At the MACE-MPA-0+D3(BJ) (machine-learned potential) level, ordered CoGe0.25Si0.75 in R3 (+2% strain applied along the [11-20] axis) shows an atomic volume of 10.9 Å³ per atom.
At the DFT-PBE level, Ti2N2O in Cmc2_1 shows a unit cell dimension a of 10.09 Å, a cell parameter along the b axis of 6.052 Å, a cell length c of 5.466 Å, a theoretical density of 2.780 g cm⁻³, a mean nearest-neighbor separation of 1.859 Å and a shortest N–neighbor distance in the first coordination shell of 1.908 Å.
At the DFT-PBE level, WC-type niobium nitride (remark: without LO-TO splitting) shows a top zone-centre optical mode of 521 cm⁻¹.
At the DFT (r2SCAN) level, ordered Cs0.5Li0.5I in P-3m1 shows a me* of 0.42 m0.
At the DFT-PBEsol level, Ir3NiGeSi3 in Pm shows an atomic volume of 14.0 Å³ per atom.
According to DFT (r2SCAN), InAlO3 (indium aluminum oxide) in C2/m (remark: doubtful: it includes the strain energy of another functional's geometry) has a ΔHf of -2.53 eV/atom.
At the DFT (r2SCAN) level, LiBiS2 (lithium bismuth sulfide) in R-3m shows an atomic volume of 21.4 Å³ per atom.
At the PET-OMAD-S (machine-learned potential) level, D022-TiGa3 shows an atomic volume of 15.2 Å³ per atom. In the lab, it shows a volume of 15.75 Å³/atom (diffraction).
According to DFT-PBEsol, SrCaMoWO8 in I-4 (remark: doubtful) has a me* of 2.80 m0.
According to MS2, Ti3Mo3C2N4 in P3m1 (same cell size and shape as Hf3Mo3C2N4) has an average DOS within approximately ±0.4 eV of the Fermi level of 0.464 states/eV per atom.
At the rSCAN level, Th2FeS5 (thorium iron sulfide) in C2/c (antiferromagnetic order between adjacent (001) planes) shows a max. atomic spin moment ms of 3.337 μ_B.
According to GW (G₀W₀@PBE), ordered In0.5Ga0.5S0.5Se0.5 in P3m1 has a calculated band gap of 1.46 eV.
According to MACE-MPA-0 (machine-learned potential), a 2D form of carbon (+1% in-plane uniaxial strain perpendicular to the shortest lattice vector, other dimensions fixed) has a lowest optical phonon frequency at Γ (imaginary shown as negative) of 713.5 cm⁻¹.
At the DFT-PBE level, Sc5AlN6 (scandium aluminum nitride) in C2/m (-1% (001) biaxial strain) shows a unit cell dimension a of 9.825 Å, a cell parameter along the b axis of 4.425 Å, a cell length c of 6.300 Å, a theoretical density of 4.282 g cm⁻³, a mean nearest-neighbor separation of 2.177 Å and a shortest Sc–neighbor distance in the first coordination shell of 2.188 Å.
At the r2SCAN+rVV10 level, ordered W0.5Mo0.5Se1.75Te0.25 in Pm (+2% (001) biaxial strain) shows a calculated direct gap Eg,dir of 0.973 eV.
According to SevenNet-l3i5 (machine-learned potential), hcp Cu in P63/mmc (remark: without LO-TO splitting) has a top zone-centre optical mode of 269 cm⁻¹.